According to r2SCAN+rVV10, InAl3STe5 (space group Cm, #8) (external pressure of 3 GPa) has a mean atomic volume of 27 A^3/atom. According to MACE-MPA-0 (machine-learned potential), Ni2Fe3Co2 (space group Imm2) has a mean atomic volume of 11 A^3/atom. In the lab, unstrained PtSe2 (P-3m1) shows a volume of 20.18 Å³/atom (diffraction). According to LDA, 1T-PtSe2 (space group P-3m1) (-1% uniaxial strain along [11-20]) has a mean atomic volume of 20 A^3/atom. According to HSE06, YPd4Cu2Si (space group R-3m, #166) ((0001) in-plane biaxial strain of +0.75%) has a mean atomic volume of 15 A^3/atom. In experiments on unstrained NiTi (P-3), the volume is 13.66 Å³/atom (diffraction). At the MEAM (force field) level, NiTi (space group P-3) (+1% biaxial strain in the (0001) plane) (remark: doubtful) shows a mean atomic volume of 14 A^3/atom. According to MACE-MPA-0 (machine-learned potential), Mn5Ni6Si (space group Immm, #71) has a mean atomic volume of 12 A^3/atom. According to SevenNet-0 (machine-learned potential), Al7P2As3Bi2 (space group R3m, #160) has a mean atomic volume of 25 A^3/atom. According to PBEsol, Na2MnF6 (space group P-31m, #162) has a mean atomic volume of 13 A^3/atom. Experiment gives unstrained ZrO2 (Pca21) a volume of 11.28 Å³/atom (diffraction). At the PBEsol level, ZrO2 (space group Pca2_1, #29) ((010) in-plane biaxial strain of -3%) shows a mean atomic volume of 11 A^3/atom. At the PET-OMat-S (machine-learned potential) level, Ti2Mo2AgCu5 (space group P4mm, #99) shows a mean atomic volume of 14 A^3/atom. At the PBEsol level, PdNi6Ag3Sn2 (space group P-3m1, #164) shows a mean atomic volume of 14 A^3/atom. According to PBEsol, ZnHgSi2P4 (space group I-4, #82) has a mean atomic volume of 20 A^3/atom.